Simulation summary

compound; symmetry; system; method; volume [Å³ per atom]; experimental value
CNZr3; R-3, #148; -; SevenNet-l3i5 (machine-learned potential); 15.4; -
Na2OPbTe; P4/mmm, #123; -; vdW-DF2; 24.1; -
cubic AlCs2F6Na; Fm-3m, #225; -; DFT-LDA; 14.8; AlCs2F6Na (R-3m): volume = 16.46 Å³/atom (diffraction)
AlCd2O2P; Cmc21, #36; -; DFT (PBEsol); 16.7; -
PdRuZr4; P4/mmm, #123; -; DFT (PBEsol); 18.9; -
AlAs4GaIn4P2; Cm, #8; biaxial ε∥ = +0.75%, (001) plane; HSE06 hybrid DFT; 25.9; -
AlAs3Ga4Sb2; R3m, #160; biaxial ε∥ = +2.4%, (10-10) plane; PET-OMAD-S+D3(BJ) (machine-learned potential); 24.9; -
NbSi3Ti2; P-6m2, #187; -; DFT (PBEsol); 15.0; -
Pd2In3; P-3m1; -; r2SCAN+SOC; 19.9; -
Cu2HgS2Se2Si; Fmm2, #42; -; DFT (PBEsol); 20.4; -
TaW2Cr; Imm2; -; DFT-LDA; 14.8; -
Cd5S2Te3; Imm2, #44; -; Stillinger-Weber (force field); 30.0; -